Compound & Space group & Case & Functional & Remark & Result & observed \\
\hline
BaSr3Ca2S6 & Cm & - & GGA-PBEsol & - & ΔE$_{f}$ -2.2 eV/atom & - \\
tetragonal InBiV$_{2}$O$_{8}$ & I$\bar{4}$m2 & - & mBEEF & doubtful & electron effective mass m* 3.73 m_e & - \\
triclinic Bi$_{3}$SbS$_{4}$Br$_{4}$ & P1 & +1.2% biaxial strain in the (100) plane & SevenNet-0+D3(BJ) (machine-learned potential) & without LO-TO splitting & maximum zone-center phonon frequency (no LO-TO splitting) 296 cm-1 & - \\
columbite MgNb$_{2}$O$_{6}$ & - & - & r²SCAN & - & V/N 11 Å³ per atom & volume = 11.31 Å³/atom (diffraction) \\
tetragonal MgZn$_{5}$Y$_{4}$Mn$_{2}$ & I4mm & - & PET-OMat-S (machine-learned potential) & - & V/N 20 Å³ per atom & - \\
cubic BaSi$_{2}$ & P4$_{3}$32 & +1.5% uniaxial strain along [001] & PBEsol+D3 & - & lowest q = 0 optical phonon frequency ν$_{opt}$ (minus sign if imaginary) 56.29 cm-1 & - \\
Ga7N5As2 & R3m & - & r²SCAN & - & theoretical band gap 0.0 eV & - \\
Be4CdTe5 & I-4m2 & -0.8% uniaxial strain along [001] & HSE & - & theoretical minimum direct band gap 2.442 eV; energy relative to the unstrained structure 0.344 meV atom⁻¹; σ (uniaxial, tension positive) -0.556 GPa & - \\
monoclinic YTaO$_{4}$ & C2/m & - & GGA-PBEsol & - & ΔE$_{f}$ -3.3 eV/atom & YTaO4 (M' monoclinic, P2/c): formation enthalpy = -2067 kJ/mol, or -3.571 eV/atom (powder, 298 K, oxide melt solution calorimetry with literature oxide enthalpies) \\
tetragonal Lu$_{4}$Ti$_{2}$MgZnN$_{2}$ & I4/mmm & on the lattice of Sc4Ti2MgZnN2 & r2SCAN+rVV10 & - & near-Fermi-level density of states (DOS, window half-width ≈ 0.2 eV) 0.493 states/eV per atom & - \\
tetragonal Zr$_{4}$Ta$_{4}$Se$_{3}$S & I4mm & - & rVV10 & - & ΔE$_{f}$ -0.8 eV/atom & - \\
orthorhombic RuAl$_{2}$ & Fddd & +1.5% uniaxial strain along [010], other dimensions held & r²SCAN & without LO-TO splitting & maximum zone-center phonon frequency (no LO-TO splitting) 473 cm-1 & - \\
monoclinic CdSn$_{2}$I$_{3}$Br$_{3}$ & Cm & - & r2SCAN+rVV10 & - & electron effective mass m* 0.45 m_e & - \\
trigonal K$_{3}$HCl$_{2}$ & P$\bar{3}$m1 & +1.5% uniaxial strain along [11-20] & r²SCAN & - & energy relative to the unstrained structure 0.398 meV atom⁻¹; σ (uniaxial, tension positive) 0.297 GPa & - \\
hexagonal NiAl & P6/mmm & - & GGA-PBEsol & - & lowest q = 0 optical phonon frequency ν$_{opt}$ (minus sign if imaginary) 127.3 cm-1 & - \\
tetragonal Ca$_{2}$Sc$_{2}$O$_{5}$ & P4/mmm & - & HSE & - & ΔE$_{f}$ -3.2 eV/atom & - \\
wurtzite BeO & - & - & GGA-PBEsol & - & V/N 7 Å³ per atom & volume = 6.90 Å³/atom (diffraction) \\
orthorhombic Sn$_{2}$CSi$_{5}$ & Cmm2 & - & HSE03 & - & theoretical band gap 0.0 eV & - \\
tetragonal HfTiMnCo & P4mm & - & HSE03 & - & theoretical band gap 0.0 eV & - \\
tetragonal AgZnVO$_{4}$ & I$\bar{4}$ & - & SevenNet-0 (machine-learned potential) & without LO-TO splitting & maximum zone-center phonon frequency (no LO-TO splitting) 800 cm-1 & - \\
SrCd2P2 & P-3m1 & on the lattice of CaCd2P2 & r²SCAN & - & theoretical minimum direct band gap 1.409 eV & SrCd2P2 (P-3m1): band gap = 1.29 eV (a direct gap, at 298 K, by photoluminescence, on a powder) \\
monoclinic SrMoF$_{6}$ & C2/m & +1.5% biaxial strain in the (100) plane, other dimensions held & r²SCAN & doubtful: it relaxed to a cell whose proportions differ from the given one's by over 8% & net magnetization 0.2 μB/atom & - \\
tetragonal CdGa$_{3}$ & P4/mmm & - & PET-OMAD-S (machine-learned potential) & - & V/N 19 Å³ per atom & - \\
YZrTaO6 & P42nm & on the lattice of ScZrTaO6 & HSE & - & theoretical minimum direct band gap 5.275 eV & - \\
cubic LuNbO$_{4}$ & F$\bar{4}$3m & - & PBEsol+D3(BJ)-ATM & - & ν$_{H}$ 0.432; longitudinal sound velocity v$_{l}$ (polycrystalline) 5.309 km s⁻¹; transverse wave speed c$_{T}$ in a polycrystalline solid 1.832 km s⁻¹; θ$_{D}$^el 198.7 K & - \\
tetragonal TiNb$_{2}$Ni$_{2}$Ru & I4/mmm & - & HSE & - & ΔE$_{f}$ -0.3 eV/atom & - \\
tetragonal LaRhAu$_{2}$ & I4/mmm & - & r2SCAN+SOC & - & near-Fermi-level density of states (DOS, window half-width ≈ 0.2 eV) 0.198 states/eV per atom; average Fermi velocity 6.341 10⁵ m/s & - \\
monoclinic Ba$_{4}$SiGeO$_{4}$Se$_{4}$ & Pm & - & r²SCAN & - & average distance from the O site to its first coordination shell 1.704 angstrom & - \\
orthorhombic Ti$_{3}$Se & Cmcm & - & GGA-PBEsol & - & V/N 16 Å³ per atom & - \\
tetragonal MgSc$_{2}$Sn & P4/mmm & - & GGA-PBEsol & without LO-TO splitting & maximum zone-center phonon frequency (no LO-TO splitting) 276 cm-1 & - \\
monoclinic Sc$_{4}$HfTiIr$_{6}$ & C2/m & +0.5% biaxial strain in the (100) plane & r²SCAN & - & a-axis length 8.783 angstrom; lattice constant b 6.847 angstrom; unit cell dimension c 6.973 angstrom; D$_{calc}$ 13.03 g/cm^3; average nearest-neighbour interatomic distance 2.747 angstrom; shortest Sc–neighbor distance in the first coordination shell 2.757 angstrom & - \\
rhombohedral NiPt & R$\bar{3}$m & +2.25% biaxial strain in the (10-10) plane, other dimensions held & LDA & - & near-Fermi-level density of states (DOS, window half-width ≈ 0.2 eV) 1.694 states/eV per atom; average Fermi velocity 3.009 10⁵ m/s; spin polarization near the Fermi level -69.01 %; largest local spin magnetic moment μ$_{spin}$ 0.774 μB & unstrained Ni0.5Pt0.5 (alloy, Fm-3m): ordered moment = 0.28 μB (for Ni, magnetic diffuse neutron scattering) \\